Simulation summary

We ran hybrid DFT (HSE06) on orthorhombic Hf3Si3N8 (space group #44) (lattice parameters set to Ge3Si3N8 values) and found that its theoretical energy gap is 2.05 eV.
We ran GW (G0W0@LDA) on tetragonal MgCl2 (space group #136) (under biaxial strain of +1% in the (001) plane) and found that its theoretical energy gap is 7.07 eV. Measurements on unstrained MgCl2 (R-3m) find a band gap of 9.2 eV.
We ran HSE06@PBE on monoclinic YLuSi2O7 (space group #5) (under biaxial strain of +1.6% in the (001) plane) and found that its theoretical energy gap is 6.32 eV.
When cubic InW3 (space group #225) is calculated with WC, the theoretical energy gap is 0.00 eV.
When orthorhombic ZrSe2 (space group #29) is calculated with rVV10, the theoretical energy gap is 0.54 eV. In experiments on ZrSe2 (1T, P-3m1), the band gap is 1.2 eV.
When monoclinic W3MoSe6Te2 (space group #6) (under biaxial strain of -2.4% in the (001) plane) is calculated with DFT (PBE), the theoretical energy gap is 0.80 eV.
We ran rVV10 on hexagonal WSeTe (space group #187) (lattice parameters set to TiSeTe values) (remark: doubtful: the gap is so narrow that the bands may be crossed or inverted) and found that its theoretical energy gap is 0.03 eV.
We ran AM05 on tetragonal Sc2TaVO8 (space group #82) and found that its theoretical energy gap is 2.46 eV.
When HfZr3O8 (space group P-4m2) (-1.5% biaxial strain in the (001) plane) is calculated with HSE06@PBE, the theoretical energy gap is 6.26 eV.
We ran DFT (PBEsol) on Mn4GaAlB4 (space group Cmmm) (+2% biaxial strain in the (010) plane, other dimensions held) and found that its theoretical energy gap is 0.00 eV.
When hexagonal W6ZnSiTe6 (space group #174) is calculated with DFT (PBE), the theoretical energy gap is 0.00 eV.
When tetragonal Sn2NCl (space group #115) is calculated with DFT (PBEsol), the theoretical energy gap is 0.00 eV.